{"compound": "Na2CuSbS4", "space_group": "I-42m", "method": "PBEsol", "lowest optical phonon at the zone centre (negative if imaginary) [cm⁻¹]": 70.02}
{"compound": "orthorhombic Pt₅Ru", "space_group": "#65", "method": "MACE-MPA-0 (machine-learned potential)", "bulk modulus [GPa]": 264}
{"compound": "monoclinic AgYTe₂", "space_group": "#12", "method": "vdW-DF-cx", "computed band gap [eV]": 0.43}
{"compound": "Si", "space_group": "C2/m", "system": "+1.5% biaxial strain in the (001) plane", "method": "PBEsol on HSE06 bands + SOC", "electron mobility at 300 K (mean over directions) [cm²/(V s)]": 933.9, "electron mobility at 300 K (in the strained plane, on average) [cm²/(V s)]": 1220, "electron mobility at 300 K (normal to the strained plane) [cm²/(V s)]": 361.8, "hole mobility at 300 K (mean over directions) [cm²/(V s)]": 2737, "hole mobility at 300 K (in the strained plane, on average) [cm²/(V s)]": 2204, "hole mobility at 300 K (normal to the strained plane) [cm²/(V s)]": 3804, "experimental value": "unstrained Si (cubic, Fd-3m): electron mobility = 1500 cm²/(V s) (298 K); unstrained Si (diamond cubic, Fd-3m): hole mobility = 0.048 m²/(V s) (298 K)"}
{"compound": "orthorhombic PtCoW", "space_group": "#44", "system": "-2% [010] uniaxial strain", "method": "PET-OMat-S (machine-learned potential)", "remark": "without LO-TO splitting", "highest zone-center phonon frequency [cm⁻¹]": 214}
{"compound": "orthorhombic Ga₂In₂NP₂As", "space_group": "#25", "method": "r2SCAN", "mean distance from Ga to its nearest neighbour [Å]": 2.258}
{"compound": "monoclinic MgSbSe₂I", "space_group": "#12", "system": "+1.6% [100] uniaxial strain", "method": "r2SCAN", "volume [Å³ per atom]": 28.7}
{"compound": "tetragonal Hf₂Ge", "space_group": "#140", "method": "BEEF-vdW", "formation energy [eV per atom]": -0.63}
{"compound": "Cu2ScAlSe4", "space_group": "I-42m", "method": "PBEsol", "remark": "doubtful", "mean electronic relative permittivity": 8.764, "long-wavelength refractive index (mean over directions)": 2.960}
{"compound": "trigonal GaIn₅As₃Sb₃", "space_group": "#156", "method": "PBEsol", "elastic constant C44 [GPa]": 20.66, "Poisson's ratio (Hill average)": 0.298, "Vickers hardness (empirical estimate) [GPa]": 3.428, "longitudinal speed of sound in a polycrystal [km/s]": 3.749, "transverse speed of sound in a polycrystal [km/s]": 2.011, "elastic Debye temperature [K]": 214.2}
{"compound": "hexagonal NbLuN₂", "space_group": "#194", "method": "PBEsol+DMFT", "computed band gap [eV]": 0.47}
{"compound": "Cu6InGa", "space_group": "P-6m2", "method": "r2SCAN+SOC", "density of states within about 0.2 eV of the Fermi level [states/eV per atom]": 0.298}
{"compound": "NaScGeO4", "space_group": "I-4", "method": "SevenNet-l3i5 (machine-learned potential)", "elastic constant C44 [GPa]": 25.19, "Poisson's ratio (Hill average)": 0.301, "longitudinal speed of sound in a polycrystal [km/s]": 4.643, "transverse speed of sound in a polycrystal [km/s]": 2.479, "elastic Debye temperature [K]": 322.1}
{"compound": "SrNbNO2", "space_group": "I4cm", "method": "HSE06", "volume [Å³ per atom]": 13.4}
{"compound": "rhombohedral Zn₇SeTe₆", "space_group": "#160", "method": "PBEsol", "remark": "without LO-TO splitting", "highest zone-center phonon frequency [cm⁻¹]": 221}
{"compound": "monoclinic zinc molybdenum oxide", "space_group": "#14", "system": "(001) plane strained biaxially by -0.5%", "method": "HSE06", "computed smallest direct gap [eV]": 5.788, "experimental value": "unstrained ZnMoO4 (P2/c): band gap = 3.17 eV (powder, diffuse reflectance)"}